Lattice constant a: theory against experiment

### alpha-MnAs
| source | value | notes |
|---|---|---|
| PBE | 3.666 Å | calculated |
| PBE0 | 3.811 Å | calculated |
| HSE06 | 3.807 Å | calculated |
| lab | 3.72 Å | NiAs type, composition may deviate from nominal |
| lab | 3.721 Å | hexagonal NiAs-type (alpha), 298 K, synchrotron powder XRD |
| lab | 3.71 Å | NiAs type, 293 K |

### SrNbO3 (Pm-3m)
| source | value | notes |
|---|---|---|
| LDA | 3.989 Å | calculated |
| lab | 4.02 Å | cubic perovskite |
| lab | 4.023 Å | cubic perovskite |

### CaCo4Cu3O12 (Im-3)
| source | value | notes |
|---|---|---|
| r2SCAN | 7.142 Å | calculated |
| lab | 7.123 Å | cubic AA'3B4O12-type perovskite |

### Ba3Zr2S7 (P42/mnm)
| source | value | notes |
|---|---|---|
| PBEsol | 7.052 Å | calculated |
| r2SCAN | 7.125 Å | calculated |
| PBE0 | 7.113 Å | calculated |
| lab | 7.079 Å | n=2 Ruddlesden-Popper, with octahedral rotation, single crystal, single-crystal X-ray diffraction |
| lab | 7.071 Å | n=2 Ruddlesden-Popper, tetragonal, single crystal, 100 K, single-crystal X-ray diffraction |
| lab | 7.056 Å | 153 K, diffraction |